Ta₂NbWRu₂ (Cmmm), at 20 GPa by DFT-HSE06 (remark: without LO-TO splitting) → highest zone-center phonon 276 cm⁻¹
BaCaOSe (P6₃mc), on the lattice of BaCaOS by DFT-HSE06 (remark: without LO-TO splitting) → highest zone-center phonon 574 cm⁻¹
Mg₃Zn₂O₅ (R-3m), -1.6% biaxial strain in the (0001) plane by DFT-PBEsol (remark: without LO-TO splitting) → highest zone-center phonon 666 cm⁻¹
ZrAg₂ (I4/mmm) by PET-OMAD-S (machine-learned potential) (remark: without LO-TO splitting) → highest zone-center phonon 197 cm⁻¹
Rh₂ZnAl (Fm-3m), +2% uniaxial strain along [001] by SOGGA11 (remark: without LO-TO splitting) → highest zone-center phonon 269 cm⁻¹
HfPd₂Si₂ (I4/mmm) by PET-OMAD-S (machine-learned potential) (remark: without LO-TO splitting) → highest zone-center phonon 567 cm⁻¹
CaCu₂GaAl (I-4m2) by DFT-PBEsol (remark: without LO-TO splitting) → highest zone-center phonon 274 cm⁻¹
NbMo₂Se₂Te₄ (P3m1), -4.5% biaxial strain in the (0001) plane by r²SCAN+rVV10 (remark: without LO-TO splitting) → highest zone-center phonon 321 cm⁻¹
SnGeSiO₆ (P312) by SevenNet-l3i5 (machine-learned potential) (remark: without LO-TO splitting) → highest zone-center phonon 718 cm⁻¹
Cs₂SnZn₂Te₄ (C2/m) by DFT-HSE06 (remark: without LO-TO splitting) → highest zone-center phonon 193 cm⁻¹
CuGePSe (R3m), on the lattice of CuGePS by DFT-r2SCAN (remark: without LO-TO splitting) → highest zone-center phonon 419 cm⁻¹
Ga₂PSb (Cm), on the lattice of Ga2AsSb by DFT-r2SCAN (remark: without LO-TO splitting) → highest zone-center phonon 329 cm⁻¹
LaPdSi (I4₁md) by MACE-MPA-0 (machine-learned potential) (remark: without LO-TO splitting) → highest zone-center phonon 270 cm⁻¹
Pd3InSnBi (R3), on the lattice of Au3InSnBi by DFT-PBEsol (remark: without LO-TO splitting) → highest zone-center phonon 144 cm⁻¹
ZnGa2Se4 (P-42m) by DFT-r2SCAN (remark: without LO-TO splitting) → highest zone-center phonon 271 cm⁻¹; vs measured: ZnGa2Se4 (alloy, I-42m): highest zone-centre phonon 265.3 cm⁻¹ (Raman)
Mg₂NbAg₃ (P4/mmm) by MACE-MPA-0 (machine-learned potential) (remark: without LO-TO splitting) → highest zone-center phonon 208 cm⁻¹
MgTaRu₂ (Fm-3m) by SG4 (remark: without LO-TO splitting) → highest zone-center phonon 339 cm⁻¹
A15 V3Ir (Pm-3n), +3% uniaxial strain along [001], other dimensions held by SevenNet-0 (machine-learned potential) (remark: without LO-TO splitting) → highest zone-center phonon 187 cm⁻¹
Zr₆PtAl₂ (P-62m) by PET-OMAD-S (machine-learned potential) (remark: without LO-TO splitting) → highest zone-center phonon 303 cm⁻¹
AgAu (Pmma), on the lattice of PdAu by PET-OMAD-S (machine-learned potential) (remark: without LO-TO splitting) → highest zone-center phonon 195 cm⁻¹
Mg₂Zn₃S₃Se₂ (R3m) by DFT-PBEsol (remark: without LO-TO splitting) → highest zone-center phonon 384 cm⁻¹
CdI2-type nickel(IV) oxide, +2.4% shear strain between [1-100] and [0001] by HSE06+D3 (remark: without LO-TO splitting) → highest zone-center phonon 711 cm⁻¹
In₆Al₂Sb₅As₃ (Cm) by DFT-PBEsol (remark: without LO-TO splitting) → highest zone-center phonon 329 cm⁻¹
Sr₂RuTlO₆ (Fm-3m) by DFT-PBEsol (remark: not the ground state; without LO-TO splitting) → highest zone-center phonon 785 cm⁻¹
WTa₂ (P-1) by DFT-r2SCAN (remark: without LO-TO splitting) → highest zone-center phonon 184 cm⁻¹
IrCu₂Al₄ (Cmmm) by DFT-PBEsol (remark: without LO-TO splitting) → highest zone-center phonon 392 cm⁻¹
Ti2ZrVGe2 (P-4m2), -1.5% biaxial strain in the (001) plane by DFT-r2SCAN (remark: without LO-TO splitting) → highest zone-center phonon 340 cm⁻¹
NaBaAgSnS₄ (I-4), at 3 GPa by DFT-r2SCAN (remark: without LO-TO splitting) → highest zone-center phonon 367 cm⁻¹
ZrIrGe (P-6m2) by DFT-HSE06 (remark: without LO-TO splitting) → highest zone-center phonon 243 cm⁻¹
RhSn2 (I4/mcm), +1% biaxial strain in the (001) plane by DFT-r2SCAN (remark: without LO-TO splitting) → highest zone-center phonon 228 cm⁻¹
KNa₂Au₃SbAs (R3m) by DFT-HSE06 (remark: without LO-TO splitting) → highest zone-center phonon 224 cm⁻¹
Sn₂HfS₂Se₄ (P3m1) by r²SCAN+D3(BJ) (remark: without LO-TO splitting) → highest zone-center phonon 326 cm⁻¹